{"compound": "MnPd2Sn", "space_group": "Fm-3m", "method": "PET-OMat-S (machine-learned potential)", "atomic volume [Å^3/atom]": 16.6, "measured": "volume 16.25 Å³/atom (diffraction)"}